MACE-MPA-0 (machine-learned potential) run on Gd3GaO (Pm-3m), -2.4% uniaxial strain along [001] (remark: not the ground state) finished: volume = 22 Å³ per atom
DFT (r2SCAN) run on Cd3MgSTe3 (R3m, rhombohedral) finished: lattice constant a = 4.501 Å, lattice constant c = 44.12 Å, density = 4.997 g/cm³, mean distance to the nearest neighbour = 2.712 Å
HSE06+BSE run on Bi2FO4Sc (C2/m, monoclinic) finished: refractive index at 589 nm with excitons = 2.509
DFT (r2SCAN) run on MgCd2WO6 (R3), at 10 GPa (remark: without LO-TO splitting) finished: top optical phonon = 868 cm⁻¹
PET-OMat-S (machine-learned potential) run on Au2BaP2 (P2_1/m, monoclinic) finished: shear modulus (Hill average) = 22.22 GPa, Young's modulus (Hill average) = 61.05 GPa, Poisson's ratio (Hill average) = 0.374, longitudinal speed of sound in a polycrystal = 3.470 km/s, transverse speed of sound in a polycrystal = 1.559 km/s, elastic Debye temperature = 188.1 K
DFT (PBEsol) run on CdSSe2Zn2 (Cm, monoclinic) finished: mean electron mass = 0.10 electron masses
PET-OMat-S (machine-learned potential) run on Al2Cu3Mo3 (P-4m2, tetragonal) finished: volume = 14 Å³ per atom
DFT (PBEsol) run on Cd2Sc (P6/mmm, hexagonal) finished: volume = 21 Å³ per atom
DFT (r2SCAN) run on MgSe2Te3Zn4 (I-4m2, tetragonal), uniaxial strain ε = -2.4% along [001] finished: energy relative to the unstrained cell = 1.885 meV/atom, uniaxial stress, positive in tension = -0.905 GPa
DFT (PBEsol) run on AlHg3La (I4mm, tetragonal), +1% isotropic strain within the (001) plane finished: volume = 24 Å³ per atom
BEEF-vdW run on InIr2Sn (P4/mmm, tetragonal) finished: volume = 18 Å³ per atom
DFT (LDA) run on CaIr2Ti2 (I4/mmm, tetragonal), under 2.5 GPa pressure finished: density of states within about 0.2 eV of the Fermi level = 0.829 states/eV per atom
r²SCAN+SOC run on Ba2HfP4Rh2Ti (C222, orthorhombic) finished: volume = 21 Å³ per atom
hybrid DFT (HSE06) run on F6KLaSn (P3, trigonal) finished: mean electron mass = 1.26 electron masses
DFT (r2SCAN) run on GaNbO4 (I-4, tetragonal) finished: volume = 25 Å³ per atom [experiment: GaNbO4 (C2): volume 12.59 Å³/atom (diffraction)]
DFT (LDA) run on GaS (R-3m, rhombohedral), under +1.5% shear between [11-20] and [0001] finished: computed smallest direct gap = 1.416 eV [experiment: GaS (3-layer polytype, R-3m): band gap 2.55 eV (film, room-temperature photoluminescence)]
DFT (PBEsol) run on CGaW2 (P6_3/mmc, hexagonal), under 3 GPa pressure finished: volume = 13 Å³ per atom
HISS+SOC run on AuS2Y (C2/m, monoclinic) finished: computed band gap = 3.0 eV
DFT (LDA) run on BrCl3Li2Na2 (P4/mmm, tetragonal) finished: hole mass (harmonic mean over directions) = 1.155 m_e
hybrid DFT (HSE06) run on LaMnP2Ru (I-4m2, tetragonal) finished: density of states within about 0.4 eV of the Fermi level = 0.374 states/eV per atom
rev-vdW-DF2 run on AlAs2In4Sb3 (Imm2, orthorhombic) (remark: doubtful: it includes the strain energy of another functional's geometry) finished: energy of formation = -0.1 eV per atom
PET-OMat-S (machine-learned potential) run on eta-N2Ti3 (R-3m, rhombohedral) finished: shear modulus (Hill average) = 88.70 GPa, Young's modulus (Hill average) = 230.2 GPa, elastic constant C11 = 365.4 GPa, elastic constant C12 = 87.00 GPa, elastic constant C13 = 116.0 GPa, elastic constant C33 = 339.0 GPa
PET-OMat-S (machine-learned potential) run on Nb3PtTa (Cm, monoclinic) finished: transverse speed of sound in a polycrystal = 2.178 km/s, elastic Debye temperature = 280.6 K
DFT (LDA) run on Ba2O3Zn (Immm, orthorhombic) finished: energy of formation = -2.6 eV per atom